arsenic(II) sulfide (AsS) in P6$_3$/mmc by PBEsol+D3 → density of states N(E) averaged over approximately E$_F$ ± 0.2 eV 0.448 states/eV per atom, mean Fermi speed 9.114 10⁵ m/s
BaCo$_2$Si in P6$_3$/mmc, (0001)-plane biaxial strain: -2.4% by PET-OMat-S (machine-learned potential) → strain energy E$_s$ 15.47 meV per atom, average of the two in-plane principal stresses (tension taken as positive) -5.122 GPa
C$_{12}$H$_8$O$_4$S$_4$ in C222$_1$, (001)-plane biaxial strain: -1.2% by SevenNet-l3i5+D3(BJ) (machine-learned potential) → average volume per atom 10 A^3/atom [expt.: unstrained C12H8O4S4 (C2221): volume 11.22 Å³/atom (293 K, diffraction)]
BaIr$_2$Ga$_5$ in Immm, strained +3% in shear between [001] and [100] by PET-OMAD-S (machine-learned potential) → strain energy E$_s$ 1.378 meV per atom, shearing stress 0.739 GPa
Cr$_7$S$_8$ in C2/m by HSE (remark: not the ground state) → theoretical band gap 0.0 eV
Be2Cd3SSe4 in I-4m2 by GGA-PBEsol → CBM effective mass 0.12 m_0
Pd$_5$Cu$_2$Sb in I4/mmm by PET-OMat-S (machine-learned potential) (remark: without LO-TO splitting) → top zone-centre optical mode 215 cm⁻¹
SrCoAl$_2$ in Cmcm by GGA-PBEsol → lowest zone-centre optic mode frequency (negative when imaginary) 76.09 cm⁻¹
Sr6In2O in Fm-3m, +0.5% uniaxial strain along [111] by GGA-PBEsol → density of states N(E) averaged over approximately E$_F$ ± 0.2 eV 1.211 states/eV per atom, strain energy E$_s$ 0.131 meV per atom, uniaxial stress σ (positive in tension) 0.262 GPa
LiNiO6I in P312 by GGA-PBEsol → incompressibility 73 GPa
lutetium sesquisulfide (Lu$_2$S$_3$) in R$\bar{3}$m by DFT-LDA → photon energy at which the absorption coefficient reaches 10 μm⁻¹ 2.755 eV, optical reflectance for 589 nm light 25.09 %, refractive index at 589 nm 3.008, imaginary part of the refractive index at 589 nm 0.000, refractive index at 193 nm 2.023, imaginary part of the refractive index at 193 nm 1.797
BaZnC$_2$O$_6$ in R$\bar{3}$m by MACE-MPA-0 (machine-learned potential) → incompressibility 74 GPa
Sc$_3$RhGaAl$_2$SnGe in Pm by r²SCAN → theoretical band gap 0.0 eV
TaW$_7$ in C2/m, under uniaxial strain of -1.6% in the [100] direction by GGA-PBEsol → theoretical band gap 0.0 eV
Pb4CdS3Se2 in I4mm by HSE → theoretical band gap 0.8 eV
V$_2$TaNbO$_8$ in Cmm2, ferromagnetically ordered by r²SCAN → E$_{form}$ -2.9 eV per atom
Bi$_3$SbSe$_2$Te$_4$ in Pm by r2SCAN+rVV10 → photon energy at which the absorption coefficient reaches 10 μm⁻¹ 1.319 eV, optical reflectance for 589 nm light 59.17 %, refractive index at 589 nm 6.146, refractive index at 193 nm 0.990, imaginary part of the refractive index at 193 nm 1.089
USn in R$\bar{3}$m, under uniaxial strain of +2.4% in the [0001] direction by GGA-PBEsol → theoretical band gap 0.0 eV
CoCu$_3$ in Pmmn by SevenNet-l3i5 (machine-learned potential) (remark: not the ground state; without LO-TO splitting) → top zone-centre optical mode 290 cm⁻¹
Cs$_2$PbF$_2$Cl$_4$ in I4/mmm by r²SCAN (remark: doubtful) → hole effective mass m$_h$* harmonically averaged over directions 1.434 m_0
C$_8$H$_6$N$_2$O$_2$Se$_4$ in P$\bar{1}$ by r2SCAN+D4 → E$_{form}$ -0.1 eV per atom
cubic trisilicon tetranitride, (111)-plane biaxial strain: -1.5% by MACE-MPA-0 (machine-learned potential) → average volume per atom 8 A^3/atom [expt.: unstrained Si3N4 (P63/m): volume 10.40 Å³/atom (295 K, diffraction)]
InGaSe$_2$ in P3m1 by HSE06+D3 → cell length a 3.885 angstrom, cell parameter along the c axis 16.77 angstrom, ρ 5.188 g/cm³, mean distance to the closest neighbouring atom 2.553 angstrom
CrPt5P in P4/mmm, spins 120° spiral by DFT-LDA → density of states N(E) averaged over approximately E$_F$ ± 0.4 eV 0.794 states/eV per atom, largest local magnetic moment (spin contribution) 2.792 μ_B, E − E(FM start) 97.16 meV per Cr atom